Calculated properties

Compound  Symmetry  System  expt.  Theory  Remark  Volume [Å³ per atom]
AlB2-type titanium diboride  P6/mmm  ε_biax = +1.2% in the (10-10) plane  unstrained TiB2 (P6/mmm): volume 8.55 Å³/atom (diffraction)  PBEsol  -  8.5
YNi4In  F-43m  -  -  HSE12  -  14.2
Ti3MoCuNi  I4/mmm  -  -  PBEsol  -  14.2
Zn2SSe  P-4m2  ε_biax = +1.6% in the (001) plane  -  Stillinger-Weber (force field)  -  21.6
B2AsN  P-4m2  at 2 GPa  -  SG4  -  9.3
TiMo2Sn  Ama2  -  -  SevenNet-0 (machine-learned potential)  -  16.9
H4GeNCl3  R3  at 0.5 GPa  -  rVV10  doubtful: it relaxed to a cell whose proportions differ from the given one's by over 8%  16.7
MgZrZn  P4/nmm  -  -  HSE06  -  19.8
Li4Rh4PbSi3  I4mm  -  -  PBEsol  -  16.7
CaMgSe2  P4/mmm  -  -  vdW-DF-C09  -  23.2
Ag2CaSnS4  I-42m  -  -  PBEsol  -  24.7
MgAl2O4 spinel  Fd-3m  +1.2% uniaxial strain along [111]  unstrained MgAl2O4 (Fd-3m): volume 9.87 Å³/atom (diffraction)  rigid-ion Morse (force field)  -  9.4
Hg2SiSeS3  P1  -  -  PET-OMAD-S (machine-learned potential)  -  23.2
PdCu3  R-3m  -  PdCu3 (P4/mmm): volume 12.50 Å³/atom (diffraction)  r2SCAN  -  12.4
MoWAl4  Cmmm  -  -  r2SCAN+SOC  -  15.2
CdPdAu6  I4/mmm  at 4 GPa  -  PBEsol  -  16.5